Simulation summary

rVV10 gives GeBi4Te7 [P-3m1] a lattice constant a of 4.458 Å, a lattice parameter c of 24.25 Å, a theoretical density of 7.168 g/cm^3, an average nearest-neighbor distance ⟨d_NN⟩ of 3.122 Å, a minimum distance from Te to its nearest neighbors of 3.077 Å and a longest Te bond length in the first coordination shell of 3.326 Å. Experimentally, it has a = 4.36, c = 23.92 Å (powder XRD) and a density of 7.61 g/cm³ (hexagonal). PBE gives ordered Hf0.5Zr0.5O2 [P2_1/m, #11] a minimum distance from Hf to its nearest neighbors of 2.063 Å and a longest Hf bond length in the first coordination shell of 2.068 Å. PBEsol predicts that Cd2Sb2O7 [Fd-3m] (+3% uniaxial strain along [001]) has an elastic strain energy of 7.037 meV/atom and a uniaxial stress (tension positive) of 6.223 GPa. MACE-MPA-0 (machine-learned potential) gives AuIn3 [Immm] a compression modulus of 41 GPa. LDA predicts that SrPd2As2 [I4/mmm, #139] (pressure: 8 GPa) has a cell volume per atom of 17.7 Å³ per atom. PET-OMAD-S (machine-learned potential) gives TaAl [P-6m2] an E − E(CuPt-type) of -91.40 meV/atom. PBEsol gives α-tungsten diphosphide a formation enthalpy of -0.49 eV atom⁻¹. PW91+SOC gives a sheet of Bi3AsSe6 (remark: doubtful) an ionisation energy of 5.78 eV. LDA gives PbZn2PSb [P4mm] a calculated bandgap energy of 0.00 eV. SevenNet-0 (machine-learned potential) gives Sr2ZrRuO6 [C2/m, #12] (remark: without LO-TO splitting) a highest-frequency Γ mode without LO–TO splitting of 743 cm^-1. PBE gives La2ScGaO6 [Fm-3m, #225] a cell volume per atom of 12.7 Å³ per atom. PET-OMat-S (machine-learned potential) gives AgFeP [P-62m] an elastic stiffness c11 of -1278 GPa, an elastic stiffness c12 of 1528 GPa, an elastic stiffness c13 of 84.17 GPa, an elastic stiffness c33 of 87.67 GPa and an elastic stiffness c44 of 15.18 GPa. HSE06 gives Ca2TiMnO6 [Fm-3m] (remark: not the ground state) a highest spin magnetic moment among all atomic sites of 2.807 μB. GW (G₀W₀@PBEsol) gives ordered Hf0.75Zr0.25O2 [P-4m2, #115] a calculated lowest direct bandgap of 6.061 eV. PBEsol gives ordered Mg0.375Cd0.625O [Pm, #6] a cell volume per atom of 14.6 Å³ per atom. PBEsol predicts that Mg3ZnS3Se [Pmm2] (-1% biaxial strain in the (001) plane) has an elastic strain energy of 0.822 meV/atom and a half-trace of the in-plane stress tensor (compression negative) of -0.566 GPa.